Simulation summary

monoclinic Sn3GeSi2N8 (space group Pm, monoclinic), -2% biaxial strain in the (001) plane by PBE -> calculated smallest direct gap 1.029 eV
4H-SnS2 (space group P63mc) by LDA (VWN) -> calculated smallest direct gap 1.233 eV [measured: SnS2 (P-3m1): smallest direct gap = 2.88 eV (optical measurement)]